Crystal; Symmetry; Functional; V/N [A^3/atom]; measured
4H-Ge; P63/mmc; RPBE; 24.6; Ge (Fd-3m): volume 22.64 Å³/atom (298 K, diffraction)